| crystal | space group | case | functional | remark | result | measured |
|---|---|---|---|---|---|---|
| Ti-Mo-Ru-Pt compound TiMoRuPt | Pmmm | - | PET-MAD-S 1.6 (machine-learned potential) | - | volume 14.9 Å³/atom | - |
| RuRhPtAl3 | Amm2 | +3% biaxial strain in the (001) plane, other dimensions held | GGA-PBEsol | - | lowest optical phonon at the zone centre (negative if imaginary) 96.87 cm⁻¹ | - |
| Cd4SSeTe2 | P3m1 | - | PET-MAD-S 1.6 (machine-learned potential) | - | elastic constant C44 12.48 GPa; Poisson's ratio (Hill average) 0.349; longitudinal speed of sound in a polycrystal 3.413 km/s; transverse speed of sound in a polycrystal 1.644 km/s; elastic Debye temperature 175.2 K | - |
| V-Ta compound VTa | Cmmm | - | PET-OMAD-S (machine-learned potential) | - | formation energy 0.08 eV/atom | - |
| Ag-Pt compound AgPt | P4/nmm | with the lattice vectors of RuPt | SCAN | - | density of states within about 0.2 eV of the Fermi level 0.741 states/eV per atom; mean Fermi velocity 4.744 10⁵ m/s | - |
| Co4Ni4AsP3 | I4mm | - | HSE | doubtful: the average over energy may be far from the value at the Fermi level itself, and can even change the other way | density of states within about 0.4 eV of the Fermi level 0.193 states/eV per atom | - |
| gold indium antimonide (Au2In2Sb) | P-3m1 | - | MS-B86bl | doubtful: it includes the strain energy of another functional's geometry | formation energy -0.15 eV/atom | - |
| Ag2GeS3 | Cc | - | r²SCAN | - | volume 22.2 Å³/atom | Ag2GeS3 (Cmc21): volume = 22.06 Å³/atom (diffraction) |
| SrCaTi2N4 | P4mm | - | r²SCAN | doubtful | mean electron effective mass 0.31 m_e | - |
| In3AsS3 | Cm | - | GGA-PBEsol | without LO-TO splitting | highest zone-center phonon frequency 336 cm-1 | - |
| In6NP4As | P3m1 | under 0.5 GPa | r²SCAN50 | - | volume 23.4 Å³/atom | - |
| GaAl3BP5 | R3m | +1% biaxial strain parallel to (0001) | r²SCAN | - | lattice constant a 3.787 Å; lattice constant c 46.03 Å; density 2.756 g/cm³; mean distance to the nearest neighbour 2.256 Å; shortest distance from P to its first shell of neighbours 1.956 Å; longest distance from P to its first shell of neighbours 2.371 Å | - |